Simulation summary

Pd₆Se (No. 166), +2% strain along [11̄00], no Poisson relaxation by PBEsol (remark: doubtful: the average over energy may be far from the value at the Fermi level itself, and can even change the other way) -> mean density of states in a window of roughly ±0.2 eV centred on EF 0.800 states/eV per atom
Fe5Ni2 (C2/m) by PBEsol -> mean density of states in a window of roughly ±0.2 eV centred on EF 1.020 states/eV per atom, spin polarization near the Fermi level -34.39 %, max. atomic spin moment ms 2.559 μ_B
TaV₅Rh₂ (No. 115), (001) biaxial strain, ε = +2% by SCAN (remark: doubtful: the average over energy may be far from the value at the Fermi level itself, and can even change the other way) -> mean density of states in a window of roughly ±0.2 eV centred on EF 0.667 states/eV per atom
barium hexafluoroiridate(IV) (No. 166), uniaxial [112̄0] strain of +1.5% by r2SCAN -> mean density of states in a window of roughly ±0.2 eV centred on EF 0.700 states/eV per atom, spin polarization near the Fermi level -99.96 %, max. atomic spin moment ms 0.722 μ_B, σ (uniaxial, tension positive) 0.835 GPa
Mn2SnGe (I4mm), +2% biaxial strain in the (001) plane by r2SCAN -> mean density of states in a window of roughly ±0.2 eV centred on EF 0.742 states/eV per atom, mean magnitude of the group velocity on the Fermi surface 1.340 10⁵ m/s, energy relative to the unstrained structure 9.916 meV per atom, mean in-plane stress σ∥ (positive = tensile) 5.022 GPa
Mn₂CuCd (No. 216) by MVS -> mean density of states in a window of roughly ±0.2 eV centred on EF 0.520 states/eV per atom, mean magnitude of the group velocity on the Fermi surface 4.828 10⁵ m/s, max. atomic spin moment ms 3.990 μ_B
TiCo₂Sn (No. 123) by HSE06 (remark: doubtful) -> mean density of states in a window of roughly ±0.2 eV centred on EF 0.149 states/eV per atom, spin polarization near the Fermi level 59.60 %, max. atomic spin moment ms 1.536 μ_B; vs expt.: TiCo2Sn (Fm-3m): ordered moment = 1.03 μB (for Co, Moment per Co)
AgHgAl2O4 (P-6m2) by vdW-DF-C09 -> mean density of states in a window of roughly ±0.2 eV centred on EF 0.416 states/eV per atom
platinum (No. 166), (0001) biaxial strain, ε = +2% by HSE06 -> mean density of states in a window of roughly ±0.2 eV centred on EF 1.333 states/eV per atom, mean magnitude of the group velocity on the Fermi surface 4.681 10⁵ m/s, mean in-plane stress σ∥ (positive = tensile) 6.891 GPa
Y2Cu2Se (P-6m2), on the lattice of Y2Cu2Te by OFR2 -> mean density of states in a window of roughly ±0.2 eV centred on EF 0.581 states/eV per atom
ScAlGe (No. 63) by HSE06 -> mean density of states in a window of roughly ±0.2 eV centred on EF 0.250 states/eV per atom
Ba2Mg4GaSn3 (P-4m2) by PBEsol -> mean density of states in a window of roughly ±0.2 eV centred on EF 0.377 states/eV per atom